DFT results

Q: What does r²SCAN give for Y$_2$HfNi$_9$ (space group R-3m)?
A: The site moments (Y) is -0.04 μB and the site moments (Hf) is -0.07 μB.

Q: What does r2SCAN+U give for NaLiUF6 (space group P42nm)?
A: The site moments (U) is 1.66 μB.

Q: What does r²SCAN give for CsGdP$_4$O$_{12}$ (space group P2$_1$/c)?
A: The site moments (Gd) is 6.88 μB.

Q: What does r2SCAN+U+rVV10 give for CsCoFe$_2$Cl$_8$ (space group P-1)?
A: The site moments (Co) is -2.63 μB and the site moments (Fe) is 3.70 μB.

Q: What does r²SCAN give for Pu4C2Cl5 (space group Immm)?
A: The site moments (C) is -0.05 μB.

Q: What does r²SCAN give for CsUBS$_4$ (space group P2$_1$/m)?
A: The site moments (U) is 1.92 μB.

Q: What does r²SCAN give for MnNiRuGa (space group F-43m)?
A: The site moments (Mn) is 3.46 μB, the site moments (Ni) is 0.62 μB and the site moments (Ru) is 0.15 μB.

Task: estimate the r2SCAN+U result for Eu$_2$ZnNiO$_6$ (space group P2$_1$/c).
Answer: site moments (Eu) 5.99 μB and site moments (Ni) 0.11 μB

Q: What does r2SCAN+U give for Li3Ni3FeO8 (space group P-1)?
A: The site moments (Fe) is 3.98 μB.

Task: estimate the r²SCAN result for EuCuSeF (space group P4/nmm).
Answer: site moments (Eu) 6.74 μB

Q: What does r²SCAN give for CeAl (space group Cmcm)?
A: The site moments (Ce) is 0.99 μB.
As measured, it has an ordered moment of 1.72 μB (polycrystal, for Ce, neutron scattering).

Q: What does r2SCAN+U give for Cd$_2$AuPuO$_6$ (space group C2/m)?
A: The site moments (Pu) is 2.62 μB.

Q: What does r²SCAN give for FePt5 (space group P4/mmm)?
A: The site moments (Fe) is 3.35 μB.

Task: estimate the r²SCAN result for Sr8MgIn2 (space group Immm).
Answer: site moments (Mg) 0.05 μB

Task: estimate the r²SCAN result for Hf$_2$RuAl$_3$ (space group P6$_3$/mmc).
Answer: site moments (Hf) 0.13 μB

Task: estimate the r²SCAN result for V$_4$WMn$_5$ (space group P4/mmm).
Answer: site moments (W) -0.58 μB